Calculated properties

## B2 AlFe
DFT-LDA results
density of states within about 0.4 eV of the Fermi energy: 1.231 states/eV per atom
near-E_F spin polarization: -48.17 %
maximum local spin moment: 0.652 μB
experimental value: ordered moment = 0 μB (for Fe)

## SrCa2Tl2As4 [C2/m], on the lattice of SrCa2In2As4
HISS results
calculated minimum direct band gap: 0.930 eV

## titanium molybdenum tungsten carbide Ti₄MoWC₄ [Pm], +1.5% biaxial strain parallel to (001), zero out-of-plane strain
r2SCAN meta-GGA results
remark: without LO-TO splitting
maximum zone-center phonon frequency (no LO-TO splitting): 685 1/cm

## rock-salt ScSe, (110) in-plane biaxial strain of -0.75%
DFT (PBEsol) results
volume: 19.5 Å³ per atom
experimental value: unstrained ScSe (Fm-3m): volume = 20.09 Å³/atom (diffraction)

## GaGeSb [R-3m]
DFT-LDA results
volume: 25.9 Å³ per atom

## RhCu₂ intermetallic [C2/m]
DFT (PBEsol) results
density of states within about 0.2 eV of the Fermi energy: 1.266 states/eV per atom
arithmetic mean of the Voigt and Reuss shear moduli: 60.25 GPa
VRH Young's modulus: 164.5 GPa
ν (Hill average): 0.365
isotropic aggregate V_P: 5.215 km/s
shear sound speed (polycrystalline): 2.403 km/s

## strontium lead sulfide Sr₂PbS₃ [P3̄m1]
PET-OMat-S (machine-learned potential) results
arithmetic mean of the Voigt and Reuss shear moduli: 30.47 GPa
VRH Young's modulus: 75.62 GPa
C11: 85.28 GPa
C12: 25.06 GPa
C13: 34.01 GPa
C33: 81.08 GPa

## titanium nickel arsenide TiNi₂As₂ [P3̄m1]
PET-OMat-S (machine-learned potential) results
volume: 15.2 Å³ per atom

## TaRh₂Ru intermetallic [P4/mmm]
optB88-vdW results
density of states within about 0.2 eV of the Fermi energy: 0.813 states/eV per atom
average band velocity magnitude at E_F: 4.654 10⁵ m/s

## lithium mercury chloride LiHgCl₃ [C2/m]
HSE06+D3(BJ) results
E_f: -1.24 eV per atom

## Pd₇Al intermetallic [Fm3̄m]
vdW-DF3-opt1 results
calculated band gap: 0.00 eV

## lanthanum yttrium vanadium oxide LaYV₂O₈ [I4̄m2]
DFT (PBEsol) results
K_0: 125 GPa

## tantalum niobium indium carbide TaNbInC [P6̄m2]
HSE06 hybrid DFT results
calculated band gap: 0.00 eV

## Sn₃SiGe₄ [Amm2], (100) in-plane biaxial strain of -0.5%
GFN1-xTB (tight binding) results
volume: 25.9 Å³ per atom

## Cd₇S₆Se [R3m]
Stillinger-Weber (force field) results
lowest Γ-point phonon frequency excluding acoustic modes (imaginary reported as negative): 37.14 1/cm

## K2PbSnAs2 [P3m1]
DFT (PBEsol) results
calculated minimum direct band gap: 0.570 eV

## Sn2TeSe2S4 [C2]
SCAN results
remark: doubtful: it includes the strain energy of another functional's geometry
alloy formation enthalpy from the P3̄1m parent compounds Sn₂TeS₆ and Sn₂TeSe₆: 2.826 meV per atom

## Ti₂MoNi intermetallic [P4/mmm]
DFT (PBEsol) results
volume: 14.2 Å³ per atom

## LaSbO4 [Cmmm]
DFT (PBEsol) results
K_0: 149 GPa

## Zr₂VMn intermetallic [R3̄m], lattice parameters set to Zr₂VW values
HSEsol results
density of states within about 0.4 eV of the Fermi energy: 0.651 states/eV per atom
near-E_F spin polarization: -18.95 %
maximum local spin moment: 4.330 μB

## LiCuGa2Se4 [I-4], +1.5% uniaxial strain along [110]
r2SCAN+D4 results
calculated band gap: 1.33 eV

## iron nickel telluride FeNi₂Te₄ [C2/m], at 7.5 GPa
PBEsol+DMFT results
maximum long-time d-shell magnetic moment in the paramagnetic phase: 0.432 μB
largest instantaneous d-electron local moment: 1.690 μB
QP mass enhancement: 1.352

## SrSnSSe [P4/mmm], on the lattice of SrPbSSe
WC results
remark: doubtful: the gap is so narrow that the bands may be crossed or inverted
calculated band gap: 0.03 eV

## Pb3Ge11 [R3m]
DFT (PBEsol) results
C33: 101.2 GPa
C44: 25.73 GPa
ν (Hill average): 0.274
isotropic aggregate V_P: 3.768 km/s
shear sound speed (polycrystalline): 2.103 km/s
θ_D from the mean sound velocity: 233.9 K

## MgZn4S4Se [R3m]
r2SCAN meta-GGA results
direction-averaged hole mass m_h (harmonic mean): 0.633 m0

## Mn [R-3m], -2% biaxial strain in the (0001) plane
DFT (PBEsol) results
density of states within about 0.2 eV of the Fermi energy: 1.346 states/eV per atom
average band velocity magnitude at E_F: 3.097 10⁵ m/s
ΔE vs. the undeformed cell: 17.04 meV per atom
half-trace of the in-plane stress tensor (compression negative): -14.06 GPa

## Ta₂V₃Al intermetallic [R3̄m]
HSE06 hybrid DFT results
density of states within about 0.4 eV of the Fermi energy: 0.796 states/eV per atom
highest zone-center phonon frequency of the computed cell: 462.0 1/cm

## potassium sodium lanthanum iodide KNa₂LaI₆ [R3]
r2SCAN+D3(BJ) results
calculated minimum direct band gap: 3.608 eV

## AuO2F6 [P-1], at 4 GPa
B3LYP results
maximum local spin moment: 0.323 μB

## Sr₂GeO₄ [I4/mmm]
RS-DDH results
calculated minimum direct band gap: 5.741 eV

## indium telluride In₂Te [C2/m]
SOGGA results
density of states within about 0.2 eV of the Fermi energy: 0.413 states/eV per atom

## strontium palladium bismuth oxide SrPdBi₂O₆ [R3]
DFT (PBEsol) results
electron effective mass m*: 1.13 m0